tetragonal CaSrS2 (P4/mmm, no. 123) | PET-OMAD-S (machine-learned potential) | average volume per atom: 25 Å^3/atom
beta-brass (CuZn) (Pm-3m), +2% biaxial strain in the (111) plane, other dimensions held | GGA-PBEsol | lowest optical phonon frequency at Γ (imaginary shown as negative): 185.4 1/cm
TiTaVC2 (R3m) | GGA-PBEsol | ρ × λ parallel to the c axis: 20.59 10⁻¹⁶ Ω m²
trigonal Al2CaGe2 (P-3m1, no. 164) | AM05 | average volume per atom: 21 Å^3/atom; vs experimental value: volume 21.68 Å³/atom (293 K, diffraction)
YScIn2N4 (R3m) | vdW-DF-cx | CBM effective mass: 0.35 m_e
cubic AgMo3 (Pm-3m, no. 221) | GGA-PBE | compression modulus: 223 GPa
TiSiO4 (F-43m) | LAK (remark: without LO-TO splitting) | ω_max(Γ): 1099 1/cm
wurtzite AlN (P63mc), +2% biaxial strain in the (0001) plane | HSE06@PBE | calculated E_gap: 5.1 eV; vs experimental value: unstrained AlN (wurtzite, P63mc): band gap 6.2 eV (300 K, direct)
cubic Li8Te3O (Pm-3m, no. 221) | GGA-PBEsol | direction-averaged optical dielectric constant: 5.102 | orientationally averaged refractive index in the long-wavelength limit: 2.259 | birefringence (ne − no): 0.000
rhombohedral GaScPAs (R3m, no. 160), on the lattice of InGaPAs | GGA-PBEsol | mean nearest-neighbour distance: 2.429 Å | ⟨dNN⟩ (Sc site, 4-fold coordination): 2.541 Å
tetragonal InScN2 (P4/mmm, no. 123), +5.4% shear strain between [001] and [110] | GGA-PBEsol | calculated direct band gap: 0.729 eV
hexagonal palladium monotelluride, at 3 GPa | r²SCAN | ρλ figure of merit for basal-plane transport: 12.76 10⁻¹⁶ Ω m² | ρ × λ parallel to the c axis: 7.108 10⁻¹⁶ Ω m²